Calculated properties

We ran DFT-HSE06 on Pd-site Ag in Cs4PdPtC4 (P-3m1) (substitution level 1/4) and found that its computed largest gap near E_F is 1.646 eV, its computed E_LUMO − E_HOMO is 0.000 eV and its maximum site-projected spin moment is 0.038 μ_B.

When In2GeSiO7 (Cm) is calculated with HSE06@PBE, the computed largest gap near E_F is 4.241 eV and the computed E_LUMO − E_HOMO is 4.241 eV.

We ran DFT-PBE on tantala (Ta2O5) (Cmmm) and found that its computed largest gap near E_F is 2.075 eV and its computed E_LUMO − E_HOMO is 2.075 eV. In experiments on Ta2O5 (phase not stated), the band gap is 4.0 eV (approximate).

We ran DFT (LDA) on Zr-site Y (site 1 of 2) in HfZr3O8 (Amm2) (substitution level 1/6) and found that its computed largest gap near E_F is 4.057 eV and its computed E_LUMO − E_HOMO is 0.000 eV.

We ran DFT-HSE06 on Te substituting for Se (site 4 of 4) in MnZn5Se6 (Pmm2) (1 in 12) and found that its computed largest gap near E_F is 1.610 eV, its computed E_LUMO − E_HOMO is 1.610 eV, its total magnetic moment per cell is 10 μ_B and its maximum site-projected spin moment is 4.456 μ_B.

We ran r²SCAN+D3(BJ) on Bi2Sb2STe5 (Pm) and found that its computed largest gap near E_F is 0.675 eV and its computed E_LUMO − E_HOMO is 0.675 eV.

When the neutral O vacancy (next to 2 Zr) in PZT 50/50 (Pb2ZrTiO6) (Pmm2) (30 atoms/cell) is calculated with HSEsol, the computed largest gap near E_F is 1.695 eV and the computed E_LUMO − E_HOMO is 1.393 eV.

When the neutral S vacancy in Mn2SSe (R-3m) (28 atoms/cell) is calculated with DFT-PBEsol, the computed largest gap near E_F is 0.338 eV and the computed E_LUMO − E_HOMO is 0.338 eV.

We ran r²SCAN+rVV10 on Pb substituting for In in InGaS2 (P63mc) (1 in 8) and found that its computed largest gap near E_F is 0.564 eV and its computed E_LUMO − E_HOMO is 0.000 eV.

We ran PBE0 on MgPbSn2O6 (R3) and found that its computed largest gap near E_F is 3.689 eV and its computed E_LUMO − E_HOMO is 3.689 eV.

We ran BLYP+D3(BJ) on Bi substituting for Se in K2Se (I4/mmm) (under +1.5% of biaxial strain in the (001) plane, 1 in 8) and found that its computed largest gap near E_F is 1.169 eV and its computed E_LUMO − E_HOMO is 0.000 eV.

We ran HSEsol on neutral antisite S on the Se sublattice (site 1 of 2) in InGa3Se2S2 (P3m1) (32 atoms/cell) and found that its computed largest gap near E_F is 1.709 eV and its computed E_LUMO − E_HOMO is 1.709 eV.

When S-site Te (next to 1 Pt and 2 Sn) in SnPtS4 (P2/m) (substitution level 1/16) is calculated with PBE0@PBE, the computed largest gap near E_F is 1.651 eV and the computed E_LUMO − E_HOMO is 1.651 eV.

We ran DFT-PBEsol on O-site N (5-fold site) in BST50 (BaSrTi2O6) (R3m) (with 16.7% nitrogen) and found that its computed largest gap near E_F is 0.611 eV and its computed E_LUMO − E_HOMO is 0.000 eV. In experiments on Ba0.5Sr0.5TiO3 (alloy, Pm-3m), the optical gap is 3.2 eV (film, spin-coated at 8000 rpm on Si, annealed at 850 C, Tauc plot from reflectance).

We ran PBE+D4 on S-site Cl in antimony sulfobromide (SbSBr) (Pnma) (substitution level 1/8) and found that its computed largest gap near E_F is 1.564 eV and its computed E_LUMO − E_HOMO is 0.000 eV. In experiments on undoped SbSBr (Pnma), the band gap is 2.22 eV.

When CdHgZn2S4 (P3m1) is calculated with HSEsol, the computed largest gap near E_F is 1.671 eV and the computed E_LUMO − E_HOMO is 1.671 eV.